Calculated properties

1. AlN (aluminum nitride), film with its surfaces parallel to the (110) planes, about 11 Å thick, with In for the outermost Al: DFT (r2SCAN) ionization energy 4.62 eV
2. NaCl-type silver chloride, (001)-oriented surface, 10.9 Å film: rSCAN ionization energy 5.69 eV; vs experimental value: AgCl (Fm-3m): ionisation energy = 7.55 eV (UPS)
3. Ga3P3H2 (space group R3m), two-dimensional crystal, 1 layer: hybrid DFT (HSE06) (remark: doubtful) ionization energy 4.00 eV
4. CsTlClI (space group P4mm), (110)-oriented surface, 6.8 Å film: DFT (r2SCAN) ionization energy 5.19 eV
5. Ga4Te2SeS, sheet: DFT-PBE (remark: doubtful) ionization energy 5.51 eV
6. SnCSi (space group P3m1), (11-20) surface, 3.6 Å film: r2SCAN+rVV10 ionization energy 5.30 eV
7. PbCa2F6 (space group P-3m1), (10-10)-oriented surface, 13.7 Å film: DFT-PBEsol ionization energy 6.59 eV
8. β-TaNO, (001)-oriented surface, 5.1 Å film: DFT (LDA) ionization energy 7.17 eV
9. rhombohedral lanthanum gallate, (11-20)-oriented surface, 8.4 Å film: revPBE+D3(BJ) ionization energy 6.00 eV
10. ordered MoS1.5Se0.5 (space group P2/m), two-dimensional crystal, 2 layers: DFT (r2SCAN) ionization energy 5.81 eV
11. ordered Sc0.5Al0.5N (space group Pna21), (010)-oriented surface, 10.3 Å film: DFT (LDA) ionization energy 4.71 eV
12. Zn2STe (space group R3m), (11-20) surface, 8.2 Å film: PBE+D3 ionization energy 5.42 eV
13. orthorhombic germanium monosulfide (space group Pnma), two-dimensional crystal, 3 layers: rev-vdW-DF2 ionization energy 5.10 eV; vs experimental value: GeS (orthorhombic layered, Pnma): ionisation energy = 5.74 eV (XPS)
14. Bi2Te3 (bismuth telluride) (space group R-3m), two-dimensional crystal, 3 layers: PBE+D3(BJ) ionization energy 4.88 eV; vs experimental value: Bi2Te3 (R-3m): ionisation energy = 5.3 eV (photoemission threshold)
15. BaZnPF (space group P4/nmm), (100) surface, 6.3 Å film: DFT (r2SCAN) ionization energy 3.85 eV
16. ScAlAs2 (space group R-3m), (11-20)-oriented surface, 3.8 Å film: DFT-PBE ionization energy 4.81 eV